Calculated properties

- Sc6Ge2PTe3 in C2/m: r²SCAN lattice parameter a 6.894 Å, cell parameter along the b axis 11.94 Å, unit-cell parameter c 7.055 Å
- CoNi3Al2 in P4mm: PBEsol lattice parameter a 2.796 Å, unit-cell parameter c 8.585 Å
- SiO2 in Cc: HSE06 lattice parameter a 5.091 Å, cell parameter along the b axis 8.732 Å, unit-cell parameter c 8.363 Å [lab value: a = 18.54, b = 4.99, c = 23.83 Å (X-ray diffraction, on the paper's own axes)]
- tetrataenite (NiFe), Mn incorporated on the Fe sublattice (Mn_Fe), substituted fraction x = 1/16: r²SCAN lattice parameter a 2.526 Å, unit-cell parameter c 3.521 Å, average distance from the dopant site to its 12 nearest neighbors 2.534 Å, relative change in mean atomic volume 0.626 %
- Au2In3, (0001) film, about 13 Å thick: PBEsol lattice parameter a 4.458 Å, average nearest-neighbor distance ⟨d_NN⟩ 2.767 Å, z_max − z_min of the atomic positions 11.14 Å
- In2GaP2Sb in Cm, Sn incorporated on the In sublattice (Sn_In) (next to 3 P and 1 Sb), substituted fraction x = 1/12: r²SCAN lattice parameter a 13.94 Å, cell parameter along the b axis 4.254 Å, unit-cell parameter c 5.940 Å, average distance from the dopant site to its 4 nearest neighbors 2.641 Å, relative change in mean atomic volume 0.581 %
- TlGeSbBr6 in P312: PBEsol lattice parameter a 7.136 Å, unit-cell parameter c 7.132 Å
- Au5InGe in P4/mmm: r²SCAN lattice parameter a 4.333 Å, unit-cell parameter c 7.007 Å
- W6PtNi in P4/mmm: r²SCAN lattice parameter a 3.937 Å, unit-cell parameter c 7.789 Å
- Cs3MnH5 in I4/mcm, Ba incorporated on the Cs sublattice (Ba_Cs) (8-fold site), substituted fraction x = 1/12: HSE06 lattice parameter a 8.391 Å, unit-cell parameter c 12.40 Å, average distance from the dopant site to its 8 nearest neighbors 2.834 Å, relative change in mean atomic volume -2.038 %
- BaPtGe in P213, K incorporated on the Ba sublattice (K_Ba), 12.5% K doping: r²SCAN lattice parameter a 6.786 Å, average distance from the dopant site to its 20 nearest neighbors 3.801 Å, relative change in mean atomic volume -0.217 %
- Pb2CdO2Br2 in C2/m: r²SCAN+rVV10 lattice parameter a 12.37 Å, cell parameter along the b axis 3.880 Å, unit-cell parameter c 7.970 Å, ρ_calc 7.459 g/cc, average nearest-neighbor distance ⟨d_NN⟩ 2.400 Å, mean interatomic distance between bromine and its 2 nearest neighbouring atoms 2.867 Å